DFT results

crystal, symmetry, case, method, remark, result, observed
TiMg3O4, P2/c, -, r²SCAN, -, ΔHf -2.8 eV/atom, -
Ruddlesden-Popper barium orthostannate, -, -, HSEsol, -, volume per atom 16 Å³/atom, volume 16.17 Å³/atom (diffraction)
Ba2FeIrO6, R-3m, -, r²SCAN, -, volume per atom 13 Å³/atom, -
Cu2K3F7, Immm, -, HSE, -, volume per atom 15 Å³/atom, Cu2K3F7 (I4/mmm): volume 14.77 Å³/atom (diffraction)
2H-silver indium oxide, P63/mmc, -, r²SCAN, -, ΔHf -1.2 eV/atom, -
Ba2YO2(AsO4), Amm2, -, "PBEsol, harmonic", -, "lowest Γ-point optical phonon frequency (PBEsol, negative if imaginary) 59 cm-1; PBEsol maximum zone-center phonon frequency without the nonanalytic term 798 cm-1; PBEsol frequency of the softest cell-doubling mode (negative values denote imaginary modes) -53 cm-1; GGA-PBEsol frequency of the leading phonon instability (negative, 0 if absent) -53 cm-1; maximum phonon frequency (PBEsol) 847 cm-1", -
layered MnLi2O3, C2/m, -, r²SCAN, -, calculated direct band gap 2.80 eV, "band gap 2.17 eV (powder, diffuse reflectance)"
CsLiF2, C2/c, -, r2SCAN+rVV10, -, calculated bandgap 7.5 eV, -
MnCuLiS2, P21/m, -, GGA-PBE, -, magnetic moment 0.0 μ_B/atom, -
Pr2Fe2O3Se2, I4/mmm, "double counting: following, kelvin: 600", PBEsol+DMFT at 600 K, 4f levels left out, share of the density of states projected onto magnetic ions at the poorer edge of that gap 50 %, -
Ni2Ag3F7, Amm2, -, r2SCAN+U, -, volume per atom 13 Å³/atom, -
CoRa3O4, R-3c, -, r²SCAN, -, magnetic moment 0.4 μ_B/atom, -
Cu4Ho3Ge4, Immm, -, r²SCAN, -, volume per atom 17 Å³/atom, volume 17.33 Å³/atom (diffraction)
LuOBr (lutetium oxybromide), Pmmn, -, HSE, -, calculated direct band gap 5.80 eV, -
Zr2HfO6, C2/c, -, r²SCAN, -, electronic contribution to the dielectric constant from r2SCAN 4.96, -
Fe2LiOF5, C2, -, PBE+U, -, ΔHf -2.5 eV/atom, -
CsCoF4, P4/mmm, -, r2SCAN+U, -, highest magnetic moment on any atom 3.08 Bohr magnetons; magnetization 0.00 T; energy by which FM order is favored over the best competing order -128 meV per magnetic atom, -
BeEuF4, Cmcm, -, GGA-PBE, -, magnetic moment 1.2 μ_B/atom, -
RbLiHfF6, F-43m, -, GGA-PBE, -, calculated direct band gap 7.53 eV, -
FeTl2LiCl6, P-3m1, -, r2SCAN+U+rVV10, -, mass density 4.75 g/cm^3; signed distance to the hull of all other phases (positive above) -9 meV per atom, -
Ba3Pd2Bi12, I4/mmm, -, GGA-PBE, -, volume per atom 33 Å³/atom, -
GaLiGe, P63mc, -, r²SCAN, -, mass density 4.85 g/cm^3; signed distance to the hull of all other phases (positive above) 9 meV per atom; E_coh per atom 3.08 eV/atom; electronic density of states at the Fermi level N(EF) 0.01 per eV per atom, "density 4.84 g/cm³ (hexagonal, from lattice constants)"
Ni9WZr2, P-4m2, -, r²SCAN, -, shear modulus G 97 GPa; Young's modulus (Y) 251 GPa, -
Mn4MgSe5, I-4, -, r2SCAN+rVV10, -, volume per atom 25 Å³/atom, -